{"formula": "trigonal Ga3PAsSb", "sg": "P3m1", "xc": "DFT-HSE06", "computed band gap [eV]": 0.45}
{"formula": "rhombohedral CdB2HfO6", "sg": "R-3", "case": "at 6 GPa", "xc": "DFT-PBEsol", "lattice constant a [Å]": 4.871, "lattice constant c [Å]": 15.19, "density [g/cm³]": 6.521, "mean distance to the nearest neighbour [Å]": 1.534, "shortest distance from O to its first shell of neighbours [Å]": 1.374, "longest distance from O to its first shell of neighbours [Å]": 1.374}
{"formula": "cubic nickel monosilicide", "sg": "F-43m", "case": "at 12 GPa", "xc": "PBE+SOC", "volume [Å³ per atom]": 15.5, "observed": "NiSi (Pnma) at ambient pressure: volume = 12.10 Å³/atom (diffraction)"}
{"formula": "CdI2-type cobalt bromide", "xc": "DFT-HSE06", "net moment [μB per atom]": 1.00}